C6H7N3O3 (P21/c): theory against experiment

### Volume
| source | value | notes |
|---|---|---|
| r²SCAN+D3(BJ) | 8.832 Å³/atom | calculated |
| PET-OMat-S+D3(BJ) (machine-learned potential) | 9.304 Å³/atom | calculated |
| rVV10 | 8.949 Å³/atom | calculated |
| expt. | 8.66 Å³/atom | 120 K, diffraction |